First-principles data

- Ba15CrSn8Te24 (P1): HSEsol atomic volume 39.4 Å3/atom
- La3Cu28ZrO48 (Fmm2): r²SCAN+U atomic volume 9.6 Å3/atom
- Ca3Ni8In4 (P6_3mc): r²SCAN+rVV10 atomic volume 16.9 Å3/atom [measured: volume = 17.55 Å³/atom (diffraction)]
- Bi15GaO24 (P1): r²SCANh atomic volume 18.1 Å3/atom
- Ce2ZrO6 (P-3m1): r²SCAN atomic volume 12.6 Å3/atom
- Zr5BN4 (C2/m): r²SCAN atomic volume 12.6 Å3/atom
- Rb2PtAs2 (Cmcm): r²SCAN+rVV10 atomic volume 29.9 Å3/atom
- Ca2TiO4 (Pbam): r²SCAN atomic volume 12.1 Å3/atom
- KTeF5 (Pbcm): r²SCAN atomic volume 17.4 Å3/atom [measured: volume = 17.48 Å³/atom (diffraction)]
- Heusler ScNi2Al: r²SCAN+rVV10 atomic volume 13.4 Å3/atom
- Zr4Ga2S (C2/m): r²SCAN atomic volume 19.5 Å3/atom
- Sr13Mn8O30 (P-1): r²SCAN+U atomic volume 13.5 Å3/atom
- PrSiI (P-3m1): rev-vdW-DF2 atomic volume 29.5 Å3/atom
- HgGeS (Pmmn): r²SCAN+rVV10 atomic volume 23.8 Å3/atom
- Cs20CBi16 (P1), no spin: r²SCAN+rVV10 atomic volume 45.9 Å3/atom
- ZrGeO4 (I41/a): HSE06 atomic volume 10.4 Å3/atom [measured: volume = 10.41 Å³/atom (diffraction)]